DFT results

Calculations on tetragonal Ti2AgC [P4/nmm] with r²SCAN yield a maximum on-site magnetic moment of 0.55 μB, a magnetization of 0.00 T, a magnitude of the spin polarization at the Fermi level of 0.00 % and a ferromagnetic stabilization energy relative to the lowest competing magnetic order of -19.6 meV per magnetic atom. With r²SCAN, we obtain for orthorhombic WReCo2P2 [Pmn21] a maximum on-site magnetic moment of 0.62 μB, a magnetization of 0.18 T, a magnitude of the spin polarization at the Fermi level of 47 % and a ferromagnetic stabilization energy relative to the lowest competing magnetic order of 6 meV per magnetic atom. Calculations on tetragonal CuPdVO6 [P42nm] with r²SCAN yield a maximum on-site magnetic moment of 0.93 μB, a magnetization of 0.00 T and a ferromagnetic stabilization energy relative to the lowest competing magnetic order of -69 meV per magnetic atom. Calculations on tetragonal MgPt4Ga [I4/mmm] with r²SCAN (remark: the magnetic order is undecided) yield a maximum on-site magnetic moment of 0.16 μB, a magnetization of 0.05 T, a magnitude of the spin polarization at the Fermi level of 11 % and a ferromagnetic stabilization energy relative to the lowest competing magnetic order of 3 meV per magnetic atom. Calculations on InW2O6 [Ima2] with r²SCAN yield a maximum on-site magnetic moment of 0.28 μB, a magnetization of 0.00 T and a ferromagnetic stabilization energy relative to the lowest competing magnetic order of -5 meV per magnetic atom. With r²SCAN, we obtain for Ti2CuHg [P4mm] (remark: the magnetic order is undecided) a maximum on-site magnetic moment of 0.96 μB, a magnetization of 0.06 T, a magnitude of the spin polarization at the Fermi level of 13 % and a ferromagnetic stabilization energy relative to the lowest competing magnetic order of 0.3 meV per magnetic atom. With r²SCAN, we obtain for gamma′-Co3Al a maximum on-site magnetic moment of 1.61 μB, a magnetization of 1.16 T, a magnitude of the spin polarization at the Fermi level of 29 % and a ferromagnetic stabilization energy relative to the lowest competing magnetic order of 90 meV per magnetic atom. With r²SCAN+U, we obtain for rhombohedral BaFeO3 [R3m] a maximum on-site magnetic moment of 3.77 μB, a magnetization of 0.00 T and a ferromagnetic stabilization energy relative to the lowest competing magnetic order of -63 meV per magnetic atom. In experiments on BaFeO3 (cubic perovskite, Pm-3m), the saturation moment per atom is 0.7 μB (powder, in a saturating field, magnetisation). Calculations on rhombohedral La4Fe2GaAlO12 [R32] with HSE06 yield a maximum on-site magnetic moment of 3.98 μB, a magnetization of 0.00 T and a ferromagnetic stabilization energy relative to the lowest competing magnetic order of -186 meV per magnetic atom. With r²SCAN+U, we obtain for Ba4Cu3O7 [P42/mmc] a maximum on-site magnetic moment of 0.52 μB and a magnetization of 0.00 T. With r²SCAN, we obtain for Co2HfGe [Fm-3m] a maximum on-site magnetic moment of 1.19 μB, a magnetization of 0.43 T, a magnitude of the spin polarization at the Fermi level of 100 % and a ferromagnetic stabilization energy relative to the lowest competing magnetic order of 145 meV per magnetic atom. With r²SCAN, we obtain for tetragonal Ba3AcMnFeTi2O12 [I41/amd] a maximum on-site magnetic moment of 3.90 μB, a magnetization of 0.00 T and a ferromagnetic stabilization energy relative to the lowest competing magnetic order of -14 meV per magnetic atom. Calculations on tetragonal ZrCrSi [P4/nmm] with r²SCAN yield a maximum on-site magnetic moment of 2.88 μB, a magnetization of 0.00 T, a magnitude of the spin polarization at the Fermi level of 0.00 % and a ferromagnetic stabilization energy relative to the lowest competing magnetic order of -412 meV per magnetic atom. Calculations on cubic Cu2ZnO4 [Fd-3m] with r²SCAN yield a maximum on-site magnetic moment of 1.03 μB, a magnetization of 0.66 T and a ferromagnetic stabilization energy relative to the lowest competing magnetic order of 4 meV per magnetic atom. With r²SCAN, we obtain for trigonal NaTi6Ta4V3NS25 [P3] (remark: the magnetic order is undecided) a maximum on-site magnetic moment of 1.85 μB, a magnetization of 0.04 T and a ferromagnetic stabilization energy relative to the lowest competing magnetic order of -4 meV per magnetic atom. Calculations on hexagonal RbGd2H2O2 [P63/mmc] with r²SCAN (remark: the magnetic order is undecided) yield a maximum on-site magnetic moment of 6.89 μB, a magnetization of 1.59 T, a magnitude of the spin polarization at the Fermi level of 84 % and a ferromagnetic stabilization energy relative to the lowest competing magnetic order of -0.4 meV per magnetic atom. Calculations on tetragonal CaPaSb2 [P4/mmm] with r²SCAN yield a maximum on-site magnetic moment of 0.90 μB, a magnetization of 0.00 T, a magnitude of the spin polarization at the Fermi level of 0.00 % and a ferromagnetic stabilization energy relative to the lowest competing magnetic order of -14 meV per magnetic atom. With r²SCAN, we obtain for tetragonal NiPdPt2 [P4/mmm] a maximum on-site magnetic moment of 1.11 μB, a magnetization of 0.43 T, a magnitude of the spin polarization at the Fermi level of 44 % and a ferromagnetic stabilization energy relative to the lowest competing magnetic order of 30 meV per magnetic atom. With r²SCAN, we obtain for C15 CaIr2 [Fd-3m] a maximum on-site magnetic moment of 0.24 μB, a magnetization of 0.10 T, a magnitude of the spin polarization at the Fermi level of 2 % and a ferromagnetic stabilization energy relative to the lowest competing magnetic order of 5 meV per magnetic atom. Calculations on monoclinic Ni26Bi15S16 [Pm] with r²SCAN (remark: the magnetic order is undecided) yield a maximum on-site magnetic moment of 0.64 μB, a magnetization of 0.01 T, a magnitude of the spin polarization at the Fermi level of 0.00 % and a ferromagnetic stabilization energy relative to the lowest competing magnetic order of 2 meV per magnetic atom. With r²SCAN+rVV10, we obtain for monoclinic CrNbSe5 [P21/m] (remark: the magnetic order is undecided) a maximum on-site magnetic moment of 2.81 μB, a magnetization of 0.22 T, a magnitude of the spin polarization at the Fermi level of 26 % and a ferromagnetic stabilization energy relative to the lowest competing magnetic order of 1 meV per magnetic atom. With r²SCAN, we obtain for tetragonal SrTa2Ru3 [P4/mmm] a maximum on-site magnetic moment of 0.15 μB, a magnetization of 0.00 T, a magnitude of the spin polarization at the Fermi level of 0.00 % and a ferromagnetic stabilization energy relative to the lowest competing magnetic order of -8.6 meV per magnetic atom. Calculations on orthorhombic Y5Co3 [Cmcm] with r²SCAN yield a maximum on-site magnetic moment of 1.37 μB, a magnetization of 0.00 T, a magnitude of the spin polarization at the Fermi level of 0.00 % and a ferromagnetic stabilization energy relative to the lowest competing magnetic order of -28 meV per magnetic atom. Calculations on orthorhombic InVI3 [Cmcm] with r²SCAN+rVV10 (remark: the magnetic order is undecided) yield a maximum on-site magnetic moment of 2.67 μB, a magnetization of 0.21 T and a ferromagnetic stabilization energy relative to the lowest competing magnetic order of 0.0 meV per magnetic atom.